{"compound": "orthorhombic SnZrO4", "space_group": "Cmmm", "method": "r2SCAN", "calculated density [g/cc]": 6.06, "energy relative to competing phases [meV atom⁻¹]": 41, "E_coh per atom [eV atom⁻¹]": 6.15}
{"compound": "Mg7Si2B10", "space_group": "Pmn21", "method": "r2SCAN", "E_form [eV atom⁻¹]": -0.1}
{"compound": "orthorhombic TiBi2O5", "space_group": "Pnma", "system": "carriers: electrons", "method": "HSE06", "HSE06 conduction-band effective mass in the light-mass direction [m0]": 0.55, "largest principal electron effective mass (HSE06) [m0]": 1.76, "assured DOS mass m_d* for electrons from HSE06 [m0]": 0.79, "HSE06 Fermi surface complexity factor for electrons": 1.1, "assured electron complexity factor (HSE06)": 1.1, "min[E_CB2(k) − E_CB1(k)] for k near the CBM (HSE06) [eV]": 0.00}
{"compound": "orthorhombic MgCaBaTe3", "space_group": "Pnma", "method": "evGW0", "theoretical electronic band gap [eV]": 3.2}
{"compound": "triclinic Nb2CdTl4O8", "space_group": "P-1", "method": "HSE06", "atomic volume [Å³/atom]": 22}
{"compound": "Cu2SiO3", "space_group": "Cmc21", "method": "an NMR calculation (GIPAW in r2SCAN-L, calibrated on measured shifts)", "mean ²⁹Si NMR shift [ppm]": -99}
{"compound": "orthorhombic AlYCaSi2", "space_group": "Pnma", "method": "r2SCAN", "bulk modulus B_0 [GPa]": 78}
{"compound": "trigonal AlFe2", "space_group": "P-3m1", "method": "revTPSS", "E_form [eV atom⁻¹]": -0.2}
{"compound": "tetragonal Al2Zr3", "space_group": "P4/mbm", "method": "r2SCAN", "E_form [eV atom⁻¹]": -0.4, "experiment": "Al2Zr3 (tetragonal Al2Zr3 type (tP20), P42/mnm): formation enthalpy -245 kJ/mol (298 K, solution calorimetry in liquid Al)"}
{"compound": "In2TeSe", "space_group": "R3m", "method": "r2SCAN+rVV10", "theoretical electronic band gap [eV]": 0.5}
{"compound": "tetragonal AuSrBaSb", "space_group": "P4/nmm", "method": "r2SCANh", "theoretical electronic band gap [eV]": 1.2}
{"compound": "rhombohedral InCdTe2", "space_group": "R-3m", "system": "spin-orbit: if heavy", "method": "the bands' velocities (r2SCAN, with PBEsol's spin-orbit correction)", "bare plasma frequency from the r2SCAN functional, after any correction for spin-orbit effects [eV]": 4.72}
{"compound": "AgCuF4", "space_group": "P-1", "method": "r2SCAN+U", "largest local moment [μB]": 0.77, "magnetisation μ_0M [T]": 0.00, "energy of the lowest non-ferromagnetic order relative to the ferromagnetic state [meV per magnetic atom]": -33.7}
{"compound": "orthorhombic Al2TlAs3", "space_group": "Cmc2_1", "method": "r2SCAN+rVV10", "bulk modulus B_0 [GPa]": 67}
{"compound": "BaZnI4", "space_group": "P21/c", "method": "r2SCAN", "calculated density [g/cc]": 4.56, "energy relative to competing phases [meV atom⁻¹]": 35, "E_coh per atom [eV atom⁻¹]": 2.79}
{"compound": "tetragonal Be2WNb4Si", "space_group": "I4/mcm", "method": "r2SCAN", "atomic volume [Å³/atom]": 15}
{"compound": "monoclinic Cr5GaSe8(20-1) surface", "space_group": "C2/m", "method": "r2SCAN", "remark": "may be polar", "E_surf [J/m²]": 0.3}
{"compound": "ZnAl10O16", "space_group": "R3m", "method": "r2SCAN", "E_form [eV atom⁻¹]": -3.2}
{"compound": "rhombohedral SnTiGe2Se6", "space_group": "R3", "method": "r2SCAN+rVV10", "calculated density [g/cc]": 5.17, "energy relative to competing phases [meV atom⁻¹]": 35, "E_coh per atom [eV atom⁻¹]": 3.85}
{"compound": "ScTiNbB6", "space_group": "P-6m2", "method": "r2SCAN", "atomic volume [Å³/atom]": 9}
{"compound": "Ag2TaNbO6", "space_group": "R3", "method": "r2SCAN+rVV10", "calculated density [g/cc]": 8.07, "energy relative to competing phases [meV atom⁻¹]": 3, "E_coh per atom [eV atom⁻¹]": 6.05}
{"compound": "orthorhombic thallium metaphosphate (TlPO3)", "space_group": "P2_12_12_1", "method": "r2SCAN", "theoretical electronic band gap [eV]": 3.9}
{"compound": "trigonal PdTe5", "space_group": "P-3m1", "method": "r2SCAN+rVV10", "atomic volume [Å³/atom]": 28}
{"compound": "tetragonal Al3Mg2Si5", "space_group": "P4/mmm", "method": "r2SCAN", "width of the photon-energy interval showing hyperbolic behaviour [eV]": 0.13, "C*": 9, "CIELAB L*": 88, "a*": 0.00, "yellowness (b*)": -9, "smallest principal plasma frequency ħω_p [eV]": 7.03}